Computed values

orthorhombic WBa2O5 (space group Pnma) by DFT-HSE06 -> calculated E_g^dir 4.42 eV, calculated SOC-corrected band gap 4.33 eV, calculated density 7.28 g/cm^3, signed distance to the hull of all other phases (positive above) -21 meV atom⁻¹; vs lab value: band gap 3.9 eV (powder, UV-vis diffuse reflectance)
monoclinic LiSc2S4H (space group Pm) by DFT-HSE06 -> calculated E_g^dir 2.76 eV
monoclinic TiHfS6 (space group Pm) by DFT-HSE06 -> calculated E_g^dir 1.50 eV, calculated SOC-corrected band gap 1.46 eV
rhombohedral Sr3B2O6 (space group R-3c) by DFT-HSE06 -> calculated E_g^dir 6.32 eV
triclinic PbK2OTe (space group P-1) by DFT-HSE06 -> calculated E_g^dir 2.53 eV, calculated SOC-corrected band gap 2.42 eV
orthorhombic Sr3P2H4 (space group Pna21) by DFT-HSE06 -> calculated E_g^dir 1.89 eV, calculated SOC-corrected band gap 1.89 eV
Cd2SiO4 (space group Fd-3m) by DFT-HSE06 -> calculated E_g^dir 2.88 eV, calculated SOC-corrected band gap 2.88 eV, calculated density 6.41 g/cm^3, signed distance to the hull of all other phases (positive above) 147 meV atom⁻¹
tetragonal CuLa15O24 (space group I4/m) by HSEsol -> calculated E_g^dir 2.66 eV, calculated SOC-corrected band gap 2.65 eV, calculated density 6.42 g/cm^3, signed distance to the hull of all other phases (positive above) 32 meV atom⁻¹
hexagonal Sc2Cs3Br9 (space group P63/mmc) by DFT-HSE06 -> calculated E_g^dir 4.34 eV, calculated SOC-corrected band gap 4.28 eV, calculated density 3.77 g/cm^3, signed distance to the hull of all other phases (positive above) -29 meV atom⁻¹
ScGa(BO3)2 (space group R-3) by DFT-HSE06 -> calculated E_g^dir 6.67 eV
monoclinic MoB2O6 (space group P2/c) by r2SCAN+U+rVV10 -> calculated E_g^dir 3.07 eV
rhombohedral SiC (space group R-3m) by DFT-HSE06 -> calculated E_g^dir 4.10 eV; vs lab value: SiC (3C, F-43m): smallest direct gap 5.8 eV (X5v-X1c critical point transition, assigned with band calculation, reflectivity)
rhombohedral GeSb2Se4 (space group R3m) by DFT-HSE06 -> calculated E_g^dir 0.32 eV, calculated SOC-corrected band gap 0.08 eV
cubic RuZr2Sb2 (space group F-43m) by DFT-r2SCAN -> calculated E_g^dir 0.47 eV
orthorhombic ZnMg2O3 (space group Immm) by DFT-HSE06 -> calculated E_g^dir 5.46 eV
orthorhombic Ca3AsN (space group Pnma) by DFT-HSE06 -> calculated E_g^dir 1.70 eV, calculated SOC-corrected band gap 1.66 eV